Simulation summary

ordered ZnSe0.5Te0.5 [P3m1, trigonal] | SevenNet-0 (machine-learned potential) | G_Hill 14.31 GPa | VRH-averaged elastic modulus E 38.89 GPa | elastic stiffness c11 65.98 GPa | elastic stiffness c12 38.66 GPa | elastic stiffness c13 30.31 GPa | elastic stiffness c33 83.29 GPa
MgCd2ZnS4 (magnesium cadmium zinc sulfide) [Cm, monoclinic] | PET-OMAD-S+D3(BJ) (machine-learned potential) | G_Hill 18.63 GPa | VRH-averaged elastic modulus E 51.09 GPa
Zr4TiC5 [C2/m] | PET-MAD-S 1.6 (machine-learned potential) | G_Hill 159.3 GPa | VRH-averaged elastic modulus E 382.3 GPa | ν_VRH 0.200 | vL (polycrystal) 8.257 km s⁻¹ | speed of sound (shear waves, polycrystal) 5.056 km s⁻¹ | elastic-constant Debye temperature TD 714.1 K
Al2Hf6CN [C2/m, monoclinic] | PET-MAD-S 1.6 (machine-learned potential) | G_Hill 91.16 GPa | VRH-averaged elastic modulus E 221.7 GPa | ω_max(Γ) of the simulation cell 566.5 cm⁻¹ | alloy formation enthalpy from the Cmcm parent compounds Hf3AlN and Hf3AlC -0.221 meV per atom | ν_VRH 0.216 | vL (polycrystal) 4.719 km s⁻¹
K3TlCl4 (potassium thallium chloride) [Pm-3m, cubic] | SevenNet-l3i5 (machine-learned potential) | G_Hill 8.56 GPa | VRH-averaged elastic modulus E 21.91 GPa | ω_max(Γ) of the simulation cell 120.4 cm⁻¹ | alloy formation enthalpy from the Fm-3m parent compounds KCl and TlCl -6.92 meV per atom | ν_VRH 0.280 | vL (polycrystal) 3.118 km s⁻¹
Na (sodium) [Im-3m, cubic] | PET-OMat-S (machine-learned potential) | G_Hill 2.63 GPa | VRH-averaged elastic modulus E 7.10 GPa | elastic stiffness c11 8.94 GPa | elastic stiffness c12 7.43 GPa | elastic stiffness c44 5.63 GPa | ν_VRH 0.351 [expt.: shear modulus = 2.53 GPa (bcc, 298 K), Young's modulus = 6.8 GPa (bcc), C11 = 7.32 GPa (single crystal, 298 K), C12 = 6.22 GPa (single crystal, 299 K, low reliability), C44 = 4.31 GPa (single crystal, 300 K), Poisson's ratio = 0.315]
Pb3GeSi8 [Cm, monoclinic] | MACE-MPA-0 (machine-learned potential) | G_Hill 23.87 GPa | VRH-averaged elastic modulus E 63.35 GPa | ω_max(Γ) of the simulation cell 401.8 cm⁻¹
ZrTi2N3 [Immm] | PET-OMat-S (machine-learned potential) | G_Hill 135.9 GPa | VRH-averaged elastic modulus E 344.6 GPa | ν_VRH 0.268 | vL (polycrystal) 8.447 km s⁻¹ | speed of sound (shear waves, polycrystal) 4.757 km s⁻¹ | elastic-constant Debye temperature TD 718.4 K
ordered W0.5Mo0.5O3 [P21/m, monoclinic] | rev-vdW-DF2 | G_Hill 48.56 GPa | VRH-averaged elastic modulus E 114.8 GPa | ν_VRH 0.182
Pb4Se3S [Pm-3m] | rVV10+SOC (remark: doubtful) | G_Hill 26.24 GPa | VRH-averaged elastic modulus E 66.93 GPa | ν_VRH 0.275 | vL (polycrystal) 3.312 km s⁻¹ | speed of sound (shear waves, polycrystal) 1.844 km s⁻¹ | elastic-constant Debye temperature TD 197.8 K
AlGa2As3 (aluminum gallium arsenide) [Cm, monoclinic] | SevenNet-0+D3(BJ) (machine-learned potential) | G_Hill 28.95 GPa | VRH-averaged elastic modulus E 75.98 GPa
Cs3La2LuS6 (cesium lanthanum lutetium sulfide) [C2/m, monoclinic] | PET-OMat-S (machine-learned potential) | G_Hill 21.48 GPa | VRH-averaged elastic modulus E 54.14 GPa | ω_max(Γ) of the simulation cell 246.1 cm⁻¹ | alloy formation enthalpy from the R-3m parent compounds CsLuS2 and CsLaS2 9.814 meV per atom | ν_VRH 0.260 | vL (polycrystal) 3.795 km s⁻¹
NbScSrBaO6 [P4/nmm, tetragonal] | MACE-MPA-0 (machine-learned potential) | G_Hill 85.03 GPa | VRH-averaged elastic modulus E 213.2 GPa | ω_max(Γ) of the simulation cell 792.5 cm⁻¹
Nb2CO [P-6m2, hexagonal] | SevenNet-0 (machine-learned potential) | G_Hill 72.62 GPa | VRH-averaged elastic modulus E 198.1 GPa | elastic stiffness c11 290.4 GPa | elastic stiffness c12 154.4 GPa | elastic stiffness c13 240.9 GPa | elastic stiffness c33 537.0 GPa
Ag5HgSn2 intermetallic [Pm, monoclinic] | PET-OMat-S (machine-learned potential) | G_Hill 12.93 GPa | VRH-averaged elastic modulus E 36.30 GPa | ν_VRH 0.404
cubic perovskite strontium zirconate | SevenNet-l3i5 (machine-learned potential) | G_Hill 85.94 GPa | VRH-averaged elastic modulus E 217.4 GPa | elastic stiffness c11 316.7 GPa | elastic stiffness c12 72.80 GPa | elastic stiffness c44 67.78 GPa | ν_VRH 0.265 [expt.: SrZrO3 (Pnma): Poisson's ratio = 0.25; SrZrO3 (perovskite, Pnma): Young's modulus = 170 GPa]
CdZnBe2Se3Te [Pmm2, orthorhombic] | DFT-PBE | G_Hill 29.15 GPa | VRH-averaged elastic modulus E 74.72 GPa | ω_max(Γ) of the simulation cell 473.3 cm⁻¹ | alloy formation enthalpy from the Pmm2 parent compounds Be2Cd2Se3Te and Be2Zn2Se3Te 9.163 meV per atom | ν_VRH 0.281 | vL (polycrystal) 4.352 km s⁻¹
ordered Ta0.5Nb0.5P2 [Cm, monoclinic] | PET-MAD-S 1.6 (machine-learned potential) | G_Hill 92.32 GPa | VRH-averaged elastic modulus E 226.7 GPa | ν_VRH 0.228 | vL (polycrystal) 6.176 km s⁻¹ | speed of sound (shear waves, polycrystal) 3.668 km s⁻¹ | elastic-constant Debye temperature TD 479.5 K
LuLaB8 (lutetium lanthanum boride) [Pmc21, orthorhombic] | MACE-MPA-0 (machine-learned potential) | G_Hill 122.5 GPa | VRH-averaged elastic modulus E 301.0 GPa
InSbSTe2 [R3m] | PET-OMat-S+D3(BJ) (machine-learned potential) | G_Hill 6.65 GPa | VRH-averaged elastic modulus E 18.86 GPa | elastic stiffness c11 62.96 GPa | elastic stiffness c12 44.40 GPa | elastic stiffness c13 23.72 GPa | elastic stiffness c33 48.44 GPa
MgGaN (magnesium gallium nitride) [P4/nmm, tetragonal] | SevenNet-l3i5 (machine-learned potential) | G_Hill 32.44 GPa | VRH-averaged elastic modulus E 84.64 GPa | elastic stiffness c11 143.6 GPa | elastic stiffness c12 27.40 GPa | elastic stiffness c13 52.81 GPa | elastic stiffness c33 99.19 GPa
Al6PN2As3 [P31m, trigonal] | MACE-MPA-0 (machine-learned potential) | G_Hill 35.18 GPa | VRH-averaged elastic modulus E 93.95 GPa | ω_max(Γ) of the simulation cell 583.0 cm⁻¹ | alloy formation enthalpy from the P3m1 parent compounds Al2PAs and Al2NAs 19.48 meV per atom | ν_VRH 0.335 | empirically estimated Vickers hardness 5.312 GPa
LiSrAl3P4 (lithium strontium aluminum phosphide) [P-43m, cubic] | PET-OMat-S (machine-learned potential) | G_Hill 12.18 GPa | VRH-averaged elastic modulus E 34.17 GPa | elastic stiffness c11 82.70 GPa | elastic stiffness c12 45.77 GPa | elastic stiffness c44 9.17 GPa | ω_max(Γ) of the simulation cell 510.3 cm⁻¹
TaNbVCN2 [Pm] | PET-OMat-S (machine-learned potential) | G_Hill 136.9 GPa | VRH-averaged elastic modulus E 350.2 GPa | ω_max(Γ) of the simulation cell 696.9 cm⁻¹ | alloy formation enthalpy from the P-6 parent compounds TaNbVN3 and TaNbVC3 -22.78 meV per atom